Computed values

DFT-PBE run on CrCoP (space group Pmn21, orthorhombic) finished: formation energy per atom = -0.59 eV atom⁻¹
DFT-HSE06 run on ZrSSe, two-dimensional crystal finished: theoretical band gap E_g = 1.33 eV
PBE+D3 run on Se (space group P3121), +3% shear strain between [11-20] and [1-100] finished: E_strain = 0.697 meV/atom, shear component of the stress tensor = 0.291 GPa
DFT-PBE run on Bi2PbHfO6 (space group R-3), at 3 GPa finished: theoretical E_g (direct) = 1.184 eV
HSE06@PBE run on SiSn (space group P63mc), at 4 GPa finished: theoretical E_g (direct) = 1.120 eV
DFT-PBE run on wurtzite CdO finished: mean atomic volume = 17.1 A^3/atom [measured: CdO (Fm-3m): volume = 12.94 Å³/atom (diffraction)]
PBEsol+U run on TiYAl2O6 (space group I-42m, tetragonal) finished: magnetic moment = 0.10 μ_B/atom
DFT-PBE run on GaIn3PAs3 (space group Amm2) finished: theoretical band gap E_g = 0.00 eV